DFT results

With PET-MAD-S 1.6 (machine-learned potential), we obtain for TaW2Mo2C5 (P-6m2) (P-6m2-type order, 13% pairs of dissimilar atoms) an E_form of -0.25 eV/atom.
With DFT (PBEsol), we obtain for TaNbS5 (I4mm) an E_form of -0.51 eV/atom.
With PBE+D3(BJ), we obtain for NbH5 (I4/m) an E_form of 0.53 eV/atom.
Calculations on Cd2Co3O5 (I-4m2) with r2SCAN meta-GGA (remark: doubtful: it includes the strain energy of another functional's geometry) yield an E_form of -1.10 eV/atom.
Calculations on FePt3Pd2 (Pmmm) with MACE-MPA-0 (machine-learned potential) yield an E_form of -0.12 eV/atom.
Calculations on Al2NP (P-6m2) with DFT-LDA (remark: doubtful: it includes the strain energy of another functional's geometry) yield an E_form of 0.07 eV/atom.
Calculations on CePt2Si2 (P4/nmm) with DFT (PBEsol) (remark: doubtful: it includes the strain energy of another functional's geometry) yield an E_form of -1.09 eV/atom.
With DFT (PBE), we obtain for Zn3S2Se (P3m1) an E_form of -0.76 eV/atom.
Calculations on Fe2PtPd5 (P4/mmm) with PET-OMat-S (machine-learned potential) yield an E_form of -0.13 eV/atom.
With PET-OMAD-S (machine-learned potential), we obtain for ordered MgS0.5Se0.5 (Cm) an E_form of -1.32 eV/atom.
Calculations on CaBiS2F (P4/nmm) with PBE+D3(BJ) yield an E_form of -1.89 eV/atom.
Calculations on V3Co20B6 (Fm-3m) with DFT (PBE) yield an E_form of -0.28 eV/atom.
Calculations on Ti3SnO8 (Immm) with r²SCAN+D3(BJ) yield an E_form of -2.96 eV/atom.
Calculations on PdNiSi2 (Pmc2_1) with DFT (PBEsol) (remark: doubtful: it includes the strain energy of another functional's geometry) yield an E_form of -0.58 eV/atom.
Measurements on InSb (F-43m) find a formation enthalpy of -30.5 kJ/mol (cubic, 298 K). With WC, we obtain for indium antimonide-I an E_form of -0.08 eV/atom.
Calculations on cubic perovskite BiAlO3 (Pm-3m) (Pm-3m starting model) with MS2 (remark: doubtful: it includes the strain energy of another functional's geometry) yield an E_form of -2.05 eV/atom.
Experimentally, ZnTe (F-43m) has a formation enthalpy of -28.1 kcal/mol (298 K). With rev-vdW-DF2, we obtain for zinc-blende ZnTe an E_form of -0.42 eV/atom.
With PET-OMAD-S (machine-learned potential), we obtain for InBiGaAlSb4 (Aem2) an E_form of 0.05 eV/atom.
With DFT (PBE), we obtain for GaAlAs2 (P3m1) an E_form of -0.41 eV/atom.
With PBEsol+D3, we obtain for Be4TeO7 (F-43m) (remark: doubtful: it includes the strain energy of another functional's geometry) an E_form of -2.25 eV/atom.
Calculations on In2GaSb3 (P-3m1) with SCAN (remark: doubtful: it includes the strain energy of another functional's geometry) yield an E_form of 0.00 eV/atom.
With r2SCAN meta-GGA, we obtain for SnSi4CGe4 (Imm2) an E_form of 0.24 eV/atom.
In experiments on YTaO4 (M' monoclinic, P2/c), the formation enthalpy is -3.571 eV/atom (powder, 298 K, oxide melt solution calorimetry with literature oxide enthalpies). Calculations on yttrium tantalate (YTaO4) (P-4m2) with r2SCAN meta-GGA yield an E_form of -3.36 eV/atom.
With MACE-MPA-0 (machine-learned potential), we obtain for Mo2Ir2NiSi4 (P3m1) an E_form of -0.18 eV/atom.
Measurements on Co2FeAl (alloy, Pm-3m) find a formation enthalpy of -90 kJ/mol, or -0.2332 eV/atom (298 K, high-temperature direct synthesis calorimetry). With LAK, we obtain for L21 Co2FeAl (remark: doubtful: it includes the strain energy of another functional's geometry) an E_form of -0.32 eV/atom.
With r2SCAN meta-GGA, we obtain for Ba3ZrNb2O9 (P4/mmm) an E_form of -3.32 eV/atom.
Calculations on HfPtSe4 (P-3m1) with r²SCAN+rVV10 (remark: doubtful: it includes the strain energy of another functional's geometry) yield an E_form of -0.99 eV/atom.
With DFT (PBE), we obtain for Na6SiTe (P-6m2) an E_form of -0.27 eV/atom.
With DFT (PBEsol), we obtain for SrMn2As2 (P-3m1) (FM) an E_form of -0.43 eV/atom.
Calculations on Sn2PbSi (P3m1) with DFT (PBE) yield an E_form of 0.23 eV/atom.
With DFT (PBEsol), we obtain for Sr2HfPbO6 (P4/m) an E_form of -2.64 eV/atom.
Calculations on Sc3BN4 (P3m1) with DFT-LDA yield an E_form of -1.45 eV/atom.